Simulation summary

crystal & symmetry & case & functional & atomic volume [Å³ per atom] & observed \\
\hline
NaBiO$_2$ & R$\bar{3}$m & - & SevenNet-0+D3(BJ) (machine-learned potential) & 14.9 & NaBiO2 (C2/c): volume = 15.60 Å³/atom (diffraction) \\
MgAg$_2$In & Fm$\bar{3}$m & - & PET-OMat-S (machine-learned potential) & 19.2 & - \\
ordered ZnS$_{0.8}$Se$_{0.2}$ & Cm & - & DFT-r2SCAN & 20.1 & - \\
wurtzite GaP & - & (0001)-plane biaxial strain: -1.5% & GFN1-xTB (tight binding) & 22.0 & unstrained GaP (F-43m): volume = 20.24 Å³/atom (diffraction) \\
TaRuN & P4/nmm & - & DFT-PBEsol & 11.8 & - \\
Al$_2$B$_3$Sb$_5$ & R3m & - & PET-OMat-S (machine-learned potential) & 22.7 & - \\
In$_6$GaSb$_7$ & R3m & - & DFT-PBE & 35.6 & - \\
LiErSe$_2$ & R$\bar{3}$m & - & DFT-PBEsol & 21.9 & - \\
Hf$_2$SSe$_2$Te & P3m1 & ordered P3m1 structure with 40% unlike-atom pairs & PBE+D3(BJ) & 24.5 & - \\
SrAl$_2$HfO$_6$ & P4/mmm & - & PET-OMAD-S (machine-learned potential) & 9.9 & - \\
ScAs$_2$AlO$_6$ & R3 & 7.5 GPa & DFT-PBEsol & 11.7 & - \\
MgCdZn$_4$S$_6$ & R3m & (11$\bar{2}$0)-plane biaxial strain: +0.5% & DFT (LDA) & 20.1 & - \\
K2NbBiO6 & Fm-3m & - & MACE-MPA-0 (machine-learned potential) & 14.4 & - \\
Hf2ZrO6 & Immm & - & DFT-PBEsol & 10.6 & - \\
GeTa$_3$C$_3$Sn & R3m & - & PET-OMAD-S (machine-learned potential) & 16.0 & - \\
ordered Mg$_{0.5}$Zn$_{0.5}$Se & Cm & uniaxial strain ε = -1.2% along [001] & DFT-PBEsol & 24.2 & - \\
BaSiO$_2$S & P4/mmm & - & DFT-PBE & 14.8 & - \\
Cd$_2$AsCl & P3m1 & - & DFT-PBE & 31.0 & - \\
Bi$_3$TiAl$_2$O$_9$ & P4/mmm & 8 GPa & MACE-MPA-0 (machine-learned potential) & 11.0 & - \\
SbAlPAs & P3m1 & - & SevenNet-0 (machine-learned potential) & 26.9 & - \\
CoNiSi4 & R-3m & - & DFT-PBE & 13.2 & - \\
Ga$_3$PAsSb & Imm2 & (001)-plane biaxial strain: +1% & DFT-PBEsol & 23.8 & - \\
KLi$_3$H$_8$N$_4$ & I$\bar{4}$ & - & PET-MAD-S 1.6 (machine-learned potential) & 10.6 & - \\
Ag$_3$Cu$_3$Sn$_2$ & Pmm2 & - & MACE-MPA-0 (machine-learned potential) & 17.1 & - \\
Rb$_2$CdSeSO$_6$ & R3m & - & MACE-MPA-0+D3(BJ) (machine-learned potential) & 17.0 & - \\
Ga3AlPAs3 & Amm2 & +1.6% uniaxial strain along [010] & DFT-PBE & 23.2 & - \\
Pb$_8$Cd$_2$S$_5$Te$_5$ & Cm & uniaxial strain ε = -2% along [100] & DFT-PBE & 30.8 & - \\
ordered Ba$_{0.5}$Ca$_{0.5}$Si$_2$ & C222$_1$ & (010)-plane biaxial strain: +0.75% & DFT-PBEsol & 23.3 & - \\
BaCaYBiO$_6$ & F$\bar{4}$3m & - & DFT-PBE & 15.8 & - \\
Ba3TiO5 & I4/mcm & -1% biaxial strain in the (110) plane & DFT-PBE & 18.1 & - \\
Ti$_5$MoAl$_{10}$ & P4mm & - & DFT-r2SCAN & 15.6 & - \\
Pb3ZrTi2O9 & Pm & +2.4% biaxial strain in the (001) plane & DFT-PBEsol & 13.6 & - \\